At the DFT-PBE level, TiSnSi₂O₈ (Immm) shows a lowest optical phonon frequency at Γ (imaginary shown as negative) of 122.1 cm⁻¹.
According to HSE06@PBE, layered hexagonal AlN (initial structure: P63/mmc) has a calculated lowest direct band-gap energy E_dir of 4.518 eV. When AlN (F-43m) is measured, the smallest direct gap is 5.93 eV (film, spectroscopic ellipsometry).
According to PBE+D3, In₂AlGaO₆ (R3) ((0001) biaxial strain, ε = -3%) has a conduction-band effective mass of 0.23 m₀.
At the PBE+D4 level, Al₃P₂As (P3m1) (+1.5% [11̄00] uniaxial strain) shows a calculated lowest direct band-gap energy E_dir of 1.638 eV.
At the MS2 level, α-CsCl (Pm-3m) shows a volume per atom of 35.3 Å³/atom. As measured, CsCl (Pm-3m) has a volume of 35.04 Å³/atom (diffraction).
At the DFT-PBE level, CuFeCoAu (Pmm2) ((001) biaxial strain, ε = +0.8%) shows an a-axis length of 3.007 Å, a cell parameter along the b axis of 3.050 Å, a cell length c of 5.869 Å, a mass density of 11.58 g/cc, an average nearest-neighbour interatomic distance of 2.531 Å and a shortest Au nearest-neighbour distance of 2.677 Å.
According to DFT-PBEsol, C11b Cr₂Al (I4/mmm) (+1% [110] uniaxial strain) has a DOS within ~0.2 eV of EF of 0.848 states/eV per atom, an average band velocity magnitude at EF of 2.715 10⁵ m/s, an E(ε) − E(0) of 1.184 meV/atom and a uniaxial stress (+ tensile, − compressive) of 3.125 GPa.
According to DFT-r2SCAN, Mg₂WGeO₆ (R3) (remark: doubtful: it includes the strain energy of another functional's geometry) has an E_form of -2.28 eV per atom.
At the GLLB-SC level, BeBrCl (Ima2) (+2% uniaxial strain along [001], other dimensions held) (remark: doubtful) shows a reciprocal of the direction-averaged inverse hole effective mass of 3.969 m₀.
According to DFT-PBEsol, anatase TiO2 (I41/amd) (at 6 GPa) has a volume strain εV of -3.182 %.
According to MACE-MPA-0 (machine-learned potential), a sheet of SnGe3S2Se2 has an E_form of -0.27 eV per atom.
According to DFT-PBEsol, NaLiCr₂F₈ (Immm) ((100) biaxial strain, ε = +0.8%) has a net magnetic moment μ of 0.50 μB per atom.
At the PBE+U level, Au₄MnWO₆ (P1̄) shows an a-axis length of 4.975 Å, a cell parameter along the b axis of 8.694 Å and a cell length c of 10.12 Å.
At the DFT (LDA) level, MnFeNi₆ (P4/mmm) shows a DOS within ~0.2 eV of EF of 0.917 states/eV per atom, a spin polarization near the Fermi level of -11.19 % and a highest spin magnetic moment among all atomic sites of 2.939 Bohr magnetons.
At the DFT (LDA) level, IrNi2AgAl4 (P4/mmm) shows a mass density of 8.428 g/cc, an average nearest-neighbour interatomic distance of 2.548 Å, an a-axis length of 4.189 Å, a cell length c of 5.899 Å and a mean bond length between the Ir site and its 8 nearest neighbours of 2.534 Å.
According to DFT-PBE, Ga₃ScO₆ (R3̄) has a conduction-band effective mass of 0.32 m₀.